Relaxed structures from a DFT study of Br on O's site in WO3 (P21/c)

They can include metastable forms and reference structures, such as a clean host or a free molecule. Learned potentials proposed many of the starting structures, and made any amorphous part.

A periodic cell (BrO47W16, charge +1), relaxed in r2SCAN with forces of up to 0.39 eV/Å left:
64
Lattice="0 -10.3897 0 10.5708 0 0.0118 5.0934 -5.1948 7.7434" pbc="T T T"
O 3.964 -6.815 0.044
O 4.091 -1.675 0.045
O 9.373 -6.855 0.134
O 9.261 -1.594 0.054
O 2.432 -10.702 1.526
O 7.562 -5.315 1.477
W 1.334 -9.29 1.619
W 1.238 -3.973 1.634
O 7.713 -10.563 1.716
O 4.991 -10.154 1.708
O 10.32 -10.132 1.73
W 6.52 -9.188 1.654
O 2.406 -5.391 1.681
O 4.974 -4.899 1.689
O 10.234 -4.872 1.665
W 6.4 -3.808 1.653
O 2.962 -8.135 2.114
O 5.554 -7.503 2.113
O 10.795 -2.324 2.143
W 9.221 -11.785 2.2
O 8.076 -7.947 2.169
W 3.949 -6.617 2.162
W 8.881 -6.354 2.158
O 2.838 -2.809 2.184
O 8.093 -2.816 2.157
W 3.905 -11.761 2.254
O 5.52 -2.274 2.313
Br 11.131 -7.213 2.815
O 6.485 -9.398 3.799
O 6.529 -4.259 3.804
O 11.79 -4.169 3.793
O 9.176 -11.398 3.913
O 3.791 -11.32 3.938
O 11.922 -9.618 3.889
O 3.872 -6.234 3.876
O 8.843 -5.973 3.863
O 4.936 -13.208 5.545
O 7.621 -12.851 5.546
W 6.447 -9.018 5.516
O 10.218 -8.036 5.495
O 7.617 -7.634 5.544
W 6.464 -3.849 5.512
W 11.734 -3.817 5.516
O 10.209 -13.206 5.567
O 12.91 -12.829 5.611
W 11.752 -9.075 5.553
O 4.921 -8.023 5.569
O 12.916 -7.687 5.56
O 10.602 -5.417 5.942
O 5.343 -10.607 6.04
O 7.931 -10.255 6.021
O 5.323 -5.404 6.025
O 13.197 -5.078 6.008
W 9.119 -11.625 6.072
O 10.622 -10.602 6.102
W 9.122 -6.455 6.092
W 14.402 -6.435 6.074
W 14.431 -11.642 6.157
O 13.224 -10.274 6.224
O 7.909 -5.074 6.151
O 11.676 -14.036 7.677
O 6.376 -13.933 7.713
O 6.431 -8.777 7.669
O 11.573 -8.619 7.699

A periodic cell (BrO47W16, charge +3), relaxed in r2SCAN with forces of up to 0.24 eV/Å left:
64
Lattice="0 -10.3897 0 10.5708 0 0.0118 5.0934 -5.1948 7.7434" pbc="T T T"
O 6.58 -3.478 0.03
O 9.471 -6.973 0.106
O 3.853 -6.83 0.099
O 4.077 -1.739 0.09
O 9.257 -1.537 0.075
O 2.385 -10.682 1.53
O 10.201 -4.875 1.518
W 1.346 -9.266 1.647
O 7.544 -5.397 1.601
O 2.369 -5.281 1.635
W 1.167 -3.916 1.585
O 7.635 -10.583 1.705
O 4.913 -10.18 1.677
W 6.445 -9.209 1.651
O 5.003 -4.878 1.745
W 6.533 -3.692 1.746
O 10.241 -10.002 1.816
W 8.922 -6.444 1.838
O 8.002 -7.954 2.085
W 9.243 -11.644 2.219
O 5.324 -7.581 2.154
W 3.988 -6.365 2.155
O 2.772 -2.769 2.209
O 8.103 -2.792 2.183
O 10.746 -2.272 2.163
W 3.866 -11.763 2.251
O 2.495 -7.857 2.284
O 5.483 -2.285 2.332
Br 11.268 -7.033 3.11
O 9.496 -6.351 3.646
O 6.463 -9.392 3.783
O 6.576 -4.298 3.795
O 11.699 -4.143 3.78
O 9.13 -11.35 3.933
O 11.933 -9.687 3.908
O 3.813 -6.126 3.878
O 3.801 -11.332 3.956
O 4.978 -13.229 5.537
W 6.452 -8.952 5.489
O 4.948 -7.954 5.532
O 7.681 -7.619 5.452
W 6.645 -4.013 5.528
W 11.683 -3.789 5.504
O 10.173 -13.186 5.594
O 7.61 -12.87 5.56
O 12.916 -12.852 5.599
W 11.921 -9.246 5.607
O 10.279 -8.121 5.622
O 12.947 -7.74 5.59
W 4.006 -11.787 6
O 5.325 -10.583 6.01
O 5.304 -5.372 6.027
O 10.611 -5.438 5.997
O 7.991 -5.149 5.986
O 13.147 -5.075 6.02
W 9.059 -11.607 6.129
O 7.888 -10.229 6.059
W 9.289 -6.657 6.118
W 14.363 -6.399 6.091
O 10.586 -10.625 6.167
O 13.239 -10.363 6.239
O 6.409 -8.658 7.644
O 6.399 -14 7.711
O 11.618 -14.011 7.694

A periodic cell (BrO47W16, charge +2, atomic moments summing to 0.8 μB), relaxed in r2SCAN with forces of up to 0.25 eV/Å left:
64
Lattice="0 -10.3897 0 10.5708 0 0.0118 5.0934 -5.1948 7.7434" pbc="T T T"
O 4.054 -6.784 0.037
O 9.373 -6.772 0.129
O 4.123 -1.594 0.065
O 9.323 -1.579 0.055
O 2.401 -10.701 1.487
O 7.534 -5.325 1.492
W 1.341 -9.279 1.614
O 7.716 -10.602 1.722
W 6.56 -9.208 1.665
O 2.446 -5.424 1.686
O 4.976 -4.891 1.742
W 1.319 -3.992 1.669
W 6.384 -3.783 1.679
O 4.992 -10.13 1.767
O 10.33 -10.133 1.756
O 10.295 -4.991 1.794
O 2.979 -8.139 2.046
O 8.137 -7.98 2.115
O 5.603 -7.507 2.116
O 2.855 -2.812 2.118
O 8.098 -2.832 2.117
O 10.796 -2.388 2.127
W 9.242 -11.808 2.185
W 3.909 -11.727 2.233
W 4.002 -6.644 2.16
W 8.847 -6.339 2.171
O 5.511 -2.252 2.332
Br 11.166 -7.171 2.905
O 6.566 -9.355 3.804
O 11.871 -9.428 3.837
O 6.544 -4.197 3.806
O 11.88 -4.157 3.805
O 9.2 -11.444 3.899
O 3.715 -11.312 3.914
O 3.886 -6.298 3.88
O 8.753 -6.013 3.887
O 4.902 -13.17 5.506
W 6.567 -9.097 5.539
O 10.169 -8.004 5.503
W 11.859 -3.9 5.546
W 6.416 -3.769 5.511
O 10.239 -13.222 5.598
O 7.607 -12.802 5.583
W 11.691 -8.976 5.594
O 4.942 -8.039 5.611
O 12.878 -7.624 5.628
O 12.896 -12.796 5.664
O 7.591 -7.594 5.652
O 10.595 -5.414 5.878
W 9.224 -11.723 6.046
O 5.335 -10.601 5.975
O 10.653 -10.584 6.031
O 7.968 -10.256 5.978
O 5.357 -5.38 6.005
O 13.243 -5.077 5.976
W 14.382 -11.575 6.15
W 14.521 -6.52 6.063
W 9.06 -6.363 6.114
O 13.211 -10.199 6.195
O 7.912 -4.983 6.204
O 11.681 -14.093 7.682
O 6.316 -13.888 7.72
O 6.404 -8.863 7.696
O 11.523 -8.633 7.703

A periodic cell (BrO47W16, charge +5), relaxed in r2SCAN with forces of up to 0.20 eV/Å left:
64
Lattice="0 -10.3897 0 10.5708 0 0.0118 5.0934 -5.1948 7.7434" pbc="T T T"
O 6.662 -8.795 0.029
O 9.524 -6.899 0.026
O 1.316 -3.683 0.029
O 1.076 -8.663 0.073
O 4.036 -6.818 0.091
O 4.081 -1.597 0.126
O 9.359 -1.614 0.118
Br 0.661 -6.973 0.487
O 2.305 -10.801 1.545
O 7.503 -5.408 1.562
O 7.699 -10.611 1.723
W 6.79 -9.076 1.742
O 2.389 -5.484 1.731
W 6.348 -3.853 1.718
O 5.045 -10.115 1.798
O 10.343 -5.157 1.833
O 4.935 -4.946 1.818
W 1.478 -3.877 1.76
O 10.273 -10.163 1.858
W 1.324 -9.434 1.987
W 4.087 -11.599 2.08
O 2.703 -8.072 2.113
O 8.329 -7.989 2.148
O 8.042 -2.898 2.105
O 2.901 -2.83 2.135
O 5.49 -7.58 2.209
W 3.936 -6.648 2.239
O 10.731 -2.485 2.239
W 9.196 -1.503 2.229
W 8.913 -6.214 2.265
O 5.511 -2.285 2.369
O 3.659 -11.251 3.842
O 11.829 -9.392 3.849
O 6.625 -9.349 3.843
O 6.566 -4.247 3.792
O 9.101 -11.509 3.931
O 3.826 -6.32 3.947
O 11.894 -4.215 3.875
O 8.86 -5.97 3.981
O 4.913 -13.158 5.438
O 10.146 -7.92 5.485
W 6.367 -3.796 5.478
W 6.612 -9.146 5.587
W 11.874 -4.006 5.61
O 10.262 -13.228 5.651
O 7.581 -12.839 5.669
O 12.901 -12.804 5.697
W 14.268 -11.502 5.739
W 11.588 -8.916 5.683
O 4.952 -8.046 5.654
O 7.59 -7.577 5.702
O 12.846 -7.637 5.701
O 5.282 -10.596 5.888
O 10.595 -10.558 6.019
O 5.336 -5.372 6.034
O 10.554 -5.382 6.009
W 9.232 -11.808 6.093
O 7.94 -10.273 6.054
W 14.554 -6.588 6.126
W 8.981 -6.32 6.144
O 13.231 -5.097 6.077
O 13.18 -10.19 6.195
O 7.86 -4.959 6.298
O 11.444 -8.703 7.728

A periodic cell (BrO47W16, charge +4, atomic moments summing to 0.8 μB), relaxed in r2SCAN with forces of up to 0.22 eV/Å left:
64
Lattice="0 -10.3897 0 10.5708 0 0.0118 5.0934 -5.1948 7.7434" pbc="T T T"
O 6.597 -3.458 0.024
O 9.493 -6.987 0.11
O 3.849 -6.83 0.1
O 4.089 -1.767 0.091
O 9.258 -1.533 0.072
O 2.409 -10.676 1.526
O 10.212 -4.87 1.504
W 1.369 -9.262 1.628
W 6.437 -9.198 1.641
O 7.557 -5.384 1.596
O 2.375 -5.268 1.637
W 1.167 -3.902 1.573
O 7.647 -10.562 1.713
O 4.925 -10.195 1.669
O 5.017 -4.873 1.748
W 6.567 -3.673 1.738
O 10.255 -9.986 1.809
W 8.927 -6.438 1.86
O 7.998 -7.941 2.091
W 9.256 -11.604 2.232
O 5.314 -7.583 2.152
W 4.001 -6.332 2.163
O 2.765 -2.758 2.228
O 8.106 -2.768 2.191
O 10.737 -2.264 2.162
W 3.876 -11.767 2.279
O 2.48 -7.845 2.292
O 5.482 -2.299 2.352
Br 11.282 -7.032 3.101
O 9.491 -6.328 3.65
O 6.443 -9.397 3.787
O 6.591 -4.318 3.796
O 11.686 -4.138 3.785
O 9.136 -11.322 3.945
O 11.937 -9.702 3.914
O 3.81 -6.109 3.887
O 3.803 -11.324 3.978
O 7.742 -7.681 5.448
O 5.058 -13.175 5.522
W 6.446 -8.967 5.486
O 4.994 -7.885 5.52
W 6.63 -4.024 5.518
W 11.689 -3.801 5.502
O 10.239 -13.104 5.596
O 7.689 -12.931 5.552
O 12.99 -12.913 5.605
W 11.909 -9.263 5.604
O 10.348 -8.062 5.603
O 13.01 -7.795 5.591
W 4.008 -11.791 6.031
O 5.269 -10.515 6.037
O 10.55 -5.374 6.005
O 5.248 -5.311 6.028
O 7.933 -5.222 6.011
O 13.074 -5.134 6.017
W 9.042 -11.616 6.138
O 7.817 -10.283 6.062
W 9.273 -6.657 6.133
W 14.351 -6.417 6.093
O 10.53 -10.55 6.177
O 13.182 -10.434 6.255
O 6.42 -8.638 7.634
O 6.423 -13.996 7.694
O 11.623 -14.002 7.687

A periodic cell (BrO47W16, charge +7), relaxed in r2SCAN with forces of up to 0.19 eV/Å left:
64
Lattice="0 -10.3897 0 10.5708 0 0.0118 5.0934 -5.1948 7.7434" pbc="T T T"
O 1.223 -8.747 0.008
O 9.288 -1.75 0.037
O 6.502 -8.641 0.083
O 3.744 -1.677 0.159
O 7.587 -10.606 1.592
W 9.115 -6.755 1.6
W 4.048 -6.477 1.581
O 5.023 -4.981 1.625
O 4.932 -10.221 1.684
O 10.253 -10.156 1.682
O 10.232 -5.012 1.659
W 11.576 -3.844 1.657
O 2.33 -10.617 1.774
W 9.132 -11.538 1.894
O 2.276 -5.49 1.937
O 7.726 -5.456 1.87
W 6.334 -9.198 1.964
W 11.936 -9.157 2.128
O 8.023 -8.062 2.121
W 3.817 -1.56 2.14
O 2.759 -7.93 2.151
O 5.368 -7.566 2.228
O 10.636 -7.496 2.24
W 6.687 -3.963 2.182
O 8.052 -2.789 2.157
O 5.364 -2.433 2.177
O 10.67 -2.391 2.205
O 2.686 -2.921 2.317
Br 12.47 -6.231 3.706
O 9.078 -11.334 3.781
O 6.476 -9.474 3.82
O 3.816 -11.309 3.874
O 11.756 -9.309 3.872
O 3.593 -6.022 3.925
O 6.486 -4.165 3.89
O 11.787 -4.692 4.084
O 10.244 -13.226 5.395
O 4.899 -13.143 5.533
W 9.166 -11.841 5.535
O 4.876 -8.056 5.502
O 10.118 -7.826 5.477
O 7.574 -7.578 5.503
O 12.717 -7.311 5.463
O 7.586 -12.783 5.599
O 12.816 -12.767 5.559
W 6.654 -9.095 5.627
W 14.325 -11.417 5.735
O 7.905 -5.022 5.938
W 6.297 -14.126 6.002
O 5.277 -10.555 6.049
O 10.539 -10.533 5.967
O 7.961 -10.208 5.999
O 13.201 -10.049 5.979
W 11.481 -8.966 5.974
W 3.962 -6.631 6.009
O 5.299 -5.428 5.994
W 11.932 -14.236 6.101
W 9.056 -6.349 6.239
O 10.534 -5.347 6.303
O 13.289 -4.95 6.299
O 14.251 -12.143 7.601
O 9.101 -12.029 7.622
O 6.377 -8.767 7.684
O 11.629 -8.714 7.693

A periodic cell (BrO47W16, charge +6, atomic moments summing to 0.9 μB), relaxed in r2SCAN with forces of up to 0.15 eV/Å left:
64
Lattice="0 -10.3897 0 10.5708 0 0.0118 5.0934 -5.1948 7.7434" pbc="T T T"
O 6.414 -8.688 0.026
O 9.426 -1.623 0.01
O 1.046 -8.76 0.081
O 6.43 -3.737 0.091
O 3.89 -1.697 0.177
O 10.307 -5.058 1.448
O 7.601 -10.602 1.54
O 2.418 -5.29 1.471
W 1.013 -3.81 1.523
W 9.139 -6.774 1.589
W 3.851 -6.386 1.553
O 4.946 -10.262 1.714
O 2.355 -10.611 1.773
W 9.058 -11.542 1.867
O 10.252 -10.159 1.857
W 6.249 -9.082 1.949
O 5.104 -5.086 1.929
O 7.993 -8.081 2.025
O 2.705 -7.893 1.97
O 7.837 -5.483 2.028
O 8.038 -2.804 2.029
W 11.934 -9.194 2.166
O 10.652 -2.436 2.189
W 3.874 -1.559 2.169
O 5.283 -7.631 2.279
W 6.7 -4.032 2.275
O 2.683 -2.866 2.259
O 5.377 -2.492 2.317
O 10.57 -7.493 2.401
O 8.94 -11.434 3.786
O 6.538 -9.476 3.803
O 11.768 -4.522 3.832
O 3.789 -11.283 3.898
O 11.905 -9.244 3.923
Br 12.2 -6.178 3.891
O 3.359 -6.12 3.906
O 6.689 -4.091 4.009
O 10.172 -13.293 5.361
O 4.917 -7.989 5.41
O 7.634 -7.511 5.355
O 4.898 -13.133 5.482
W 9.228 -11.791 5.536
O 12.8 -12.779 5.569
W 6.688 -9.052 5.578
O 10.135 -7.948 5.63
W 3.833 -11.44 5.744
O 7.564 -12.721 5.832
O 10.616 -10.638 5.808
O 12.801 -7.572 5.81
O 5.264 -5.35 5.873
W 11.856 -14.201 6.032
O 5.325 -10.507 6.024
O 8.004 -10.141 5.997
W 3.982 -6.587 5.96
O 10.492 -5.413 6.003
W 6.324 -14.049 6.075
O 13.207 -10.176 6.112
W 11.565 -8.967 6.089
W 9.001 -6.385 6.241
O 7.848 -5.026 6.206
O 13.166 -5.009 6.172
O 14.338 -12.212 7.59
O 9.268 -11.924 7.618
O 6.356 -8.578 7.564

A periodic cell (BrO47W16, charge +3), relaxed in r2SCAN with forces of up to 0.31 eV/Å left:
64
Lattice="0 -10.3897 0 10.5708 0 0.0118 5.0934 -5.1948 7.7434" pbc="T T T"
O 9.334 -6.867 0.029
O 4.047 -1.664 0.03
O 9.089 -1.664 0.042
O 3.698 -6.925 0.115
O 6.672 -3.304 0.163
O 10.396 -10.18 1.288
W 1.276 -9.172 1.435
O 2.532 -10.451 1.468
O 5.116 -10.24 1.635
W 1.196 -3.88 1.638
W 6.458 -9.034 1.654
O 7.783 -5.3 1.676
O 10.382 -5.058 1.66
O 5.077 -5.041 1.655
O 7.788 -10.474 1.84
O 2.466 -5.323 1.81
W 9.109 -1.344 1.904
W 6.517 -4.085 1.974
O 10.72 -2.361 2.043
O 5.37 -7.571 2.061
O 2.742 -2.714 2.148
W 3.962 -11.771 2.188
O 8.021 -7.904 2.168
O 10.749 -7.718 2.249
W 3.745 -6.587 2.245
W 9.293 -6.623 2.216
O 5.435 -2.422 2.343
O 2.683 -8.013 2.4
O 8.075 -2.696 2.387
O 9.673 -10.97 3.768
O 6.418 -9.328 3.786
O 6.492 -4.397 3.846
O 11.715 -4.139 3.807
O 3.761 -11.253 3.863
Br 11.446 -10.592 3.901
O 9.195 -6.181 3.906
O 3.955 -6.165 3.957
O 7.707 -12.837 5.324
O 5.006 -13.131 5.449
O 12.961 -12.858 5.541
W 6.479 -9.023 5.503
O 7.65 -7.644 5.529
W 11.74 -3.817 5.523
O 10.256 -13.063 5.617
O 10.245 -8.059 5.584
O 4.946 -7.946 5.631
O 12.889 -7.689 5.562
W 6.517 -3.73 5.555
O 7.886 -10.32 5.909
O 5.272 -10.533 6.009
W 14.475 -6.381 5.996
O 10.588 -5.346 6.023
O 13.184 -5.089 5.963
W 14.402 -11.618 6.082
W 9.116 -6.418 6.077
O 7.907 -5.058 6.092
W 9.145 -11.617 6.227
O 13.131 -10.27 6.16
W 11.739 -8.897 6.156
O 5.295 -5.306 6.184
O 10.503 -10.515 6.566
O 6.517 -13.71 7.546
O 11.742 -13.985 7.676
O 6.46 -8.82 7.662

A periodic cell (BrO47W16, charge +2, atomic moments summing to 0.8 μB), relaxed in r2SCAN with forces of up to 0.27 eV/Å left:
64
Lattice="0 -10.3897 0 10.5708 0 0.0118 5.0934 -5.1948 7.7434" pbc="T T T"
O 3.774 -6.919 0.042
O 9.408 -6.898 0.05
O 4.085 -1.653 0.024
O 9.169 -1.632 0.04
O 6.617 -3.323 0.171
O 2.486 -10.51 1.38
O 10.352 -10.184 1.461
W 1.275 -9.2 1.454
W 6.458 -9.053 1.638
O 7.757 -5.356 1.635
W 1.171 -3.873 1.636
O 7.731 -10.523 1.735
O 5.071 -10.22 1.651
O 2.443 -5.342 1.742
O 10.352 -5.051 1.693
O 5.062 -5.034 1.672
W 6.542 -4.11 1.961
O 8.054 -7.951 2.131
O 5.395 -7.572 2.054
O 2.746 -2.731 2.104
O 10.704 -2.369 2.053
W 3.968 -11.786 2.159
W 9.089 -11.704 2.168
W 3.75 -6.577 2.205
W 9.305 -6.648 2.218
O 2.705 -8.043 2.286
O 10.771 -7.699 2.291
O 8.052 -2.754 2.373
O 5.424 -2.418 2.365
O 3.725 -11.233 3.841
O 6.486 -9.341 3.779
O 6.524 -4.396 3.84
O 11.78 -4.134 3.795
O 9.339 -11.216 3.875
Br 11.783 -10.323 3.947
O 3.906 -6.193 3.908
O 9.148 -6.193 3.908
O 4.944 -13.16 5.401
O 7.638 -12.822 5.388
W 6.514 -9.043 5.503
W 11.806 -3.843 5.521
O 10.256 -13.118 5.591
O 12.935 -12.795 5.577
O 10.236 -8.053 5.578
O 4.943 -7.974 5.59
O 12.88 -7.658 5.595
O 7.631 -7.612 5.56
W 6.444 -3.734 5.557
O 5.317 -10.58 5.962
O 7.916 -10.272 5.952
O 10.61 -5.363 5.973
O 13.218 -5.061 5.956
W 9.183 -11.646 6.131
W 14.397 -11.59 6.117
W 11.716 -8.878 6.142
W 9.1 -6.374 6.069
W 14.495 -6.442 6.079
O 5.337 -5.334 6.149
O 7.934 -5.014 6.127
O 13.224 -10.22 6.322
O 10.562 -10.537 6.463
O 6.415 -13.737 7.55
O 11.704 -13.986 7.657
O 6.401 -8.823 7.653

A periodic cell (BrO47W16, charge +5), relaxed in r2SCAN with forces of up to 0.35 eV/Å left:
64
Lattice="0 -10.3897 0 10.5708 0 0.0118 5.0934 -5.1948 7.7434" pbc="T T T"
O 9.414 -6.858 0.024
O 4.122 -1.652 0.028
O 3.888 -6.878 0.055
O 9.227 -1.603 0.099
O 6.714 -3.29 0.187
W 1.456 -9.051 1.504
O 2.408 -10.537 1.555
W 6.5 -9.135 1.631
O 7.757 -5.31 1.626
O 5.062 -5.008 1.639
W 1.266 -3.934 1.633
O 5.034 -10.215 1.699
O 2.504 -5.377 1.739
O 10.415 -5.105 1.712
O 7.765 -10.56 1.76
O 10.347 -10.043 1.86
O 8.045 -7.924 2.046
W 6.497 -4.041 2.007
W 9.134 -1.464 2.012
O 5.434 -7.581 2.09
O 2.795 -2.767 2.081
O 10.745 -2.4 2.08
W 3.969 -11.785 2.195
W 3.902 -6.536 2.219
W 9.182 -6.519 2.17
O 2.768 -8.033 2.321
O 5.489 -2.425 2.339
O 8.105 -2.815 2.432
O 10.761 -7.739 2.459
Br 10.034 -9.367 3.638
O 6.519 -9.342 3.779
O 6.523 -4.446 3.842
O 11.825 -4.155 3.785
O 3.781 -11.364 3.876
O 9.4 -11.163 3.863
O 3.972 -6.167 3.93
O 9.069 -6.191 3.873
O 7.688 -12.851 5.375
O 5.012 -13.208 5.481
O 10.227 -13.163 5.534
W 6.464 -9.017 5.496
O 10.274 -8.129 5.477
W 11.729 -3.822 5.496
O 12.927 -12.836 5.605
O 4.95 -7.968 5.579
O 7.67 -7.653 5.577
O 12.912 -7.641 5.598
W 6.561 -3.804 5.566
O 5.295 -10.575 5.946
O 10.645 -5.434 5.927
O 7.924 -10.3 5.978
W 14.489 -6.365 6.048
O 13.259 -5.064 5.995
W 14.463 -11.703 6.056
W 9.178 -11.611 6.128
O 13.179 -10.238 6.103
W 9.151 -6.452 6.071
O 7.971 -5.042 6.113
O 10.639 -10.539 6.236
W 11.877 -8.941 6.223
O 5.378 -5.352 6.18
O 6.479 -13.742 7.593
O 11.663 -14.068 7.655
O 6.407 -8.848 7.662

A periodic cell (BrO47W16, charge +6, atomic moments summing to 0.8 μB), relaxed in r2SCAN with forces of up to 0.22 eV/Å left:
64
Lattice="0 -10.3897 0 10.5708 0 0.0118 5.0934 -5.1948 7.7434" pbc="T T T"
O 9.465 -6.875 0.049
O 3.934 -6.813 0.018
O 9.245 -1.539 0.087
O 6.656 -3.3 0.172
O 2.396 -10.56 1.46
W 1.363 -9.112 1.495
W 6.611 -9.227 1.627
O 7.676 -5.314 1.554
W 1.328 -4.033 1.622
O 7.767 -10.618 1.747
O 5.041 -10.207 1.726
O 2.51 -5.409 1.702
O 10.409 -5.13 1.744
O 5.036 -4.986 1.722
O 10.366 -10.063 1.887
O 8.063 -7.96 2.01
O 2.81 -2.76 2.035
O 10.792 -2.424 2.039
O 5.441 -7.621 2.056
W 9.001 -6.377 2.116
W 6.391 -3.902 2.069
W 3.869 -11.691 2.168
W 3.951 -6.636 2.21
W 9.245 -1.491 2.185
O 2.712 -8.054 2.253
O 8.118 -2.855 2.329
O 5.466 -2.373 2.353
O 10.761 -7.733 2.668
O 6.533 -9.316 3.769
Br 10.108 -8.989 3.803
O 6.563 -4.418 3.847
O 11.857 -4.113 3.769
O 9.323 -11.399 3.912
O 3.706 -11.325 3.859
O 3.974 -6.262 3.915
O 8.954 -6.156 3.854
O 4.959 -13.237 5.435
O 10.296 -8.07 5.374
O 7.645 -12.838 5.451
W 6.467 -9.016 5.504
W 11.759 -3.823 5.497
O 10.234 -13.19 5.576
O 12.912 -12.791 5.64
O 4.942 -8.006 5.607
O 12.908 -7.658 5.586
O 7.662 -7.634 5.604
W 6.524 -3.798 5.592
O 5.332 -10.622 5.906
O 7.959 -10.271 5.924
O 10.641 -5.427 5.852
O 13.268 -5.051 5.949
W 9.106 -6.372 6.049
W 14.502 -11.744 6.075
W 9.201 -11.599 6.068
O 10.676 -10.511 6.123
W 14.487 -6.384 6.091
O 5.401 -5.382 6.128
O 13.27 -10.22 6.231
O 7.969 -4.977 6.176
W 11.956 -8.998 6.251
O 11.707 -14.148 7.634
O 6.35 -13.757 7.596
O 6.424 -8.927 7.64
O 9.256 -6.819 7.735

A periodic cell (BrO47W16, charge +1), relaxed in r2SCAN with forces of up to 0.24 eV/Å left:
64
Lattice="0 -10.3897 0 10.5708 0 0.0118 5.0934 -5.1948 7.7434" pbc="T T T"
O 3.775 -6.892 0.024
O 9.263 -6.805 0.064
O 3.922 -1.583 0.079
O 9.182 -1.627 0.054
O 5.089 -5.007 1.503
O 10.352 -10.208 1.574
W 1.247 -9.15 1.64
W 6.542 -3.949 1.609
O 7.746 -10.53 1.737
O 5.058 -10.198 1.714
W 6.534 -9.163 1.677
O 2.469 -5.318 1.711
O 10.348 -5.011 1.744
W 1.25 -3.965 1.684
O 2.476 -10.523 1.782
O 7.765 -5.335 1.753
O 5.499 -7.547 2.099
O 5.475 -2.403 2.11
W 3.915 -11.765 2.221
W 9.217 -11.757 2.249
O 8.074 -7.975 2.203
O 10.768 -7.607 2.172
W 3.962 -6.552 2.189
W 9.202 -6.574 2.23
O 2.776 -2.769 2.218
O 10.755 -2.364 2.193
O 2.807 -7.943 2.265
O 8.07 -2.754 2.252
O 6.439 -4.281 3.804
O 3.953 -11.43 3.948
O 11.576 -9.683 3.864
O 6.447 -9.34 3.858
O 4.098 -6.009 3.855
O 11.787 -4.191 3.889
O 9.214 -11.304 3.951
O 9.227 -6.257 3.958
Br 12.524 -7.218 4.893
O 7.503 -12.737 5.409
W 6.604 -3.97 5.51
O 10.118 -13.228 5.582
O 12.83 -12.722 5.599
W 11.681 -9.451 5.592
W 6.355 -8.925 5.564
O 4.808 -7.962 5.578
O 7.51 -7.532 5.604
W 11.676 -3.743 5.589
O 4.923 -13.28 5.658
O 10.089 -8.161 5.731
O 8.04 -4.972 5.93
O 13.272 -10.186 5.973
W 14.543 -11.781 6.075
W 8.898 -11.657 6.076
O 5.341 -10.588 6.063
O 7.925 -10.159 6.067
W 9.233 -6.592 6.094
O 10.649 -5.443 6.091
O 13.356 -4.858 6.117
O 10.595 -10.771 6.225
W 14.47 -6.271 6.152
O 5.486 -5.419 6.193
O 11.823 -8.759 7.64
O 11.682 -13.979 7.701
O 6.533 -13.941 7.689
O 6.362 -8.756 7.712

A periodic cell (BrO47W16, charge +3), relaxed in r2SCAN with forces of up to 0.26 eV/Å left:
64
Lattice="0 -10.3897 0 10.5708 0 0.0118 5.0934 -5.1948 7.7434" pbc="T T T"
O 9.241 -1.63 0.035
O 9.182 -6.765 0.076
O 3.781 -1.496 0.103
O 5.137 -4.967 1.523
W 6.608 -9.245 1.628
O 5.096 -10.217 1.688
O 10.415 -10.148 1.746
W 1.247 -8.999 1.65
O 10.36 -5.013 1.706
W 1.298 -4.029 1.654
O 7.81 -10.589 1.762
O 2.533 -5.342 1.76
O 7.749 -5.309 1.838
W 6.53 -3.839 1.767
O 2.453 -10.449 1.935
O 5.582 -7.578 1.963
O 10.799 -7.515 2.122
O 5.476 -2.365 2.084
O 10.819 -2.37 2.111
W 9.317 -11.773 2.245
O 8.112 -8.006 2.198
O 2.879 -7.916 2.194
W 4.09 -6.568 2.152
W 9.133 -6.531 2.24
O 2.787 -2.762 2.24
W 3.816 -11.687 2.252
O 8.122 -2.764 2.27
O 6.473 -9.396 3.83
O 6.357 -4.209 3.809
O 11.703 -4.199 3.832
O 4.261 -6.156 3.852
O 3.949 -11.416 3.98
O 9.317 -11.393 3.968
O 9.211 -6.285 3.982
O 11.865 -8.952 4.128
Br 12.4 -7.164 4.699
O 7.46 -12.748 5.413
W 6.474 -9.064 5.544
W 6.35 -3.829 5.525
W 11.695 -3.841 5.549
O 10.124 -13.29 5.618
O 12.858 -12.857 5.589
O 4.786 -8.121 5.581
O 7.473 -7.569 5.565
O 4.837 -13.275 5.655
O 13.137 -5.367 5.757
O 9.986 -8.199 5.928
W 8.931 -11.788 6.006
O 7.999 -10.214 5.964
O 13.223 -10.166 6.047
W 11.434 -9.255 5.989
O 7.931 -4.935 5.963
W 14.371 -11.576 6.115
O 10.668 -10.823 6.133
O 5.357 -10.646 6.077
W 4.049 -6.497 6.078
W 9.015 -6.374 6.13
O 10.563 -5.45 6.105
O 5.454 -5.439 6.221
O 11.84 -14.152 7.633
O 6.493 -13.926 7.676
O 8.936 -12.05 7.723
O 6.457 -8.848 7.673
O 11.915 -8.644 7.702
